Crystal; Symmetry; Case; Theory; Remark; Result; measured
ordered W0.25Mo0.75Se2; Pmm2, orthorhombic; -; optB88-vdW; -; volume 21 Å³/atom; -
AgCuAuSn intermetallic; F-43m, cubic; -; WC; -; mean Fermi velocity 11.24 10⁵ m/s; -
AgPt; P-6m2; -; DFT-PBEsol; -; volume 16 Å³/atom; -
CGe3Si3Sn; Cm, monoclinic; biaxial ε_∥ = +0.5%, (100) plane; GFN1-xTB (tight binding); -; "energy relative to the unstrained cell 0.545 meV/atom; mean in-plane stress, positive in tension 0.856 GPa"; -
wurtzite TeZn; -; -; DFT-PBE; -; volume 30 Å³/atom; volume 27.59 Å³/atom (diffraction)
dhcp Al; P63/mmc; +2% biaxial strain in the (0001) plane; PET-OMat-S (machine-learned potential); -; volume 17 Å³/atom; unstrained Al (Fm-3m): volume 16.41 Å³/atom (diffraction)
copper scandium chloride (CuScCl4); P2/m, monoclinic; in the unit cell of CuInCl4; DFT-r2SCAN; doubtful; mean electron effective mass 1.85 m_e; -
NiV2; Fm-3m; -; DFT-PBE; -; "density of states within about 0.2 eV of the Fermi level 1.943 states/eV per atom; mean Fermi velocity 2.312 10⁵ m/s"; -